M06-SX run on trigonal Sr₂CdH₆ (space group P-3m1) finished: CBM effective mass = 0.34 mₑ
revTPSS run on monoclinic ordered MoS₀.₂₅Se₀.₇₅Te (space group Cm) (remark: doubtful: it includes the strain energy of another functional's geometry) finished: formation energy from the elements = -0.51 eV atom⁻¹
GLLB-SC run on Ba2CdAs2 (space group Ibam), on the lattice of Ba2MgAs2 finished: hole effective mass (harmonic mean over directions) = 0.555 mₑ
BEEF-vdW run on trigonal TaPt₂SSe₅ (space group P3m1) (remark: doubtful: it relaxed to a cell whose proportions differ from the given one's by over 8%) finished: volume per atom = 24.3 Å³ per atom
GFN1-xTB (tight binding) run on tetragonal Cu₈Ru (space group I4/mmm) finished: Hill-averaged shear modulus GH = 20.32 GPa, Hill-averaged Young's modulus = 56.11 GPa, C11 = 103.2 GPa, C12 = 54.83 GPa, C13 = 74.07 GPa, C33 = 91.93 GPa
PBEsol+D3(BJ) run on trigonal P₂Se₃ (space group P-3m1) finished: C44 = 17.90 GPa, Hill-averaged Poisson ratio = 0.282
GGA-PBEsol run on O3-NaCoO2 (space group R-3m), +0.5% uniaxial strain along [1-100] finished: strain energy = 0.172 meV per atom, σ_uniaxial (tensile > 0) = 1.416 GPa
GGA-PBEsol run on Sr2NaO2I (space group R-3m) finished: bulk modulus B = 45 GPa
HSE run on anticotunnite Mg₂Ge, -0.8% (001) biaxial strain finished: calculated E_gap = 0.00 eV; vs expt.: unstrained Mg2Ge (antifluorite, Fm-3m): band gap = 0.54 eV (298 K)
HSE06+D3(BJ) run on C3H9In (space group P42/n) finished: calculated direct band gap = 5.166 eV
MACE-MPA-0 (machine-learned potential) run on NbMnRuGa (space group F-43m), -1.5% biaxial strain in the (001) plane finished: strain energy = 6.300 meV per atom, mean in-plane stress σ∥ (positive = tensile) = -4.569 GPa
GGA-PBEsol run on NaZn2AlSe4 (space group I-42m) finished: C33 = 58.26 GPa, C44 = 21.15 GPa, Hill-averaged Poisson ratio = 0.360, polycrystalline longitudinal sound velocity = 4.125 km s⁻¹, transverse sound velocity vt of the polycrystalline aggregate = 1.930 km s⁻¹, Debye temperature (elastic) = 223.4 K
GGA-PBEsol run on tetragonal Ba₂IrCuO₆ (space group I4/m), (100)-plane biaxial strain: +3%, cell clamped out of plane (remark: doubtful) finished: net spin moment = 0.31 Bohr magnetons per atom
rev-vdW-DF2 run on trigonal Ge₃S₅Te (space group P3m1), constrained to the Hf₃S₅Te lattice finished: average DOS within approximately ±0.2 eV of the Fermi level = 0.380 states/eV per atom
TPSS run on tetragonal Hf₂TiRu (space group P4/mmm), -1.5% (001) biaxial strain (remark: doubtful) finished: strain energy = 6.156 meV per atom
r²SCAN run on tetragonal LaAu₂Li₂ (space group I4/mmm) finished: formation energy from the elements = -0.66 eV atom⁻¹
vdW-DF-C09 run on tetragonal Pd₂NiSn (space group P4/nmm) finished: average DOS within approximately ±0.2 eV of the Fermi level = 0.444 states/eV per atom
GGA-PBEsol run on orthorhombic WMoC (space group Pca2₁) finished: volume per atom = 12.2 Å³ per atom
SCAN+rVV10 run on Ti2VSi2 (space group P4/mbm) finished: formation energy from the elements = -0.74 eV atom⁻¹
DD-PBE0 run on tetragonal Hg₂Zn₅S₇ (space group I-4m2), (001)-plane biaxial strain: -3%, cell clamped out of plane finished: calculated E_gap = 1.88 eV
Stillinger-Weber (force field) run on monoclinic Hg₄Zn₂SeTe₅ (space group Cm) finished: lowest optical phonon frequency at Γ (imaginary shown as negative) = 38.22 cm^-1
TM run on tetragonal CuGa₂PS₂ (space group I-4m2), uniaxial strain ∥ [001]: +4.5%, transverse dimensions constant finished: hole effective mass (harmonic mean over directions) = 0.342 mₑ, strain energy = 12.43 meV per atom, σ_uniaxial (tensile > 0) = 4.842 GPa
DFT-LDA run on orthorhombic ordered HgS₀.₂₅Se₀.₇₅ (space group Pmm2) (remark: doubtful: it includes the strain energy of another functional's geometry) finished: formation energy from the elements = -0.20 eV atom⁻¹
HSE run on tetragonal Hf₂Ge (space group I4/mcm), uniaxial [110] strain of -3% finished: calculated E_gap = 0.00 eV; vs expt.: unstrained Hf2Ge (I4/mcm): band gap = 0 eV (metallic, no gap)
WC run on NiSb4Te7 (space group P-3m1), at 2 GPa (remark: doubtful: the average over energy may be far from the value at the Fermi level itself, and can even change the other way) finished: average DOS within approximately ±0.4 eV of the Fermi level = 0.463 states/eV per atom
LAK run on cubic Pt₇Cu (space group Fm-3m), uniaxial [111] strain of +2% finished: average DOS within approximately ±0.2 eV of the Fermi level = 1.193 states/eV per atom
HSE run on hexagonal Y₃RuTl₃Ge₂ (space group P-62m) finished: formation energy from the elements = -0.53 eV atom⁻¹
mBEEF run on spinel Ni₂GeO₄, at 7.5 gigapascals finished: net spin moment = 0.57 Bohr magnetons per atom
WC run on tetragonal CrPt₂In (space group P4/mmm), +2.4% (001) biaxial strain finished: net spin moment = 0.00 Bohr magnetons per atom
GGA-PBEsol run on Al4SnSb2Se (space group I-42m) (remark: doubtful) finished: CBM effective mass = 0.11 mₑ
OFR2 run on trigonal Ta₂CuCS₂ (space group P3m1) finished: calculated E_gap = 0.00 eV
GGA-PBEsol run on hexagonal TiZnAl (space group P6₃/mmc), uniaxial [1-100] strain of +1% finished: strain energy = 0.929 meV per atom, σ_uniaxial (tensile > 0) = 1.962 GPa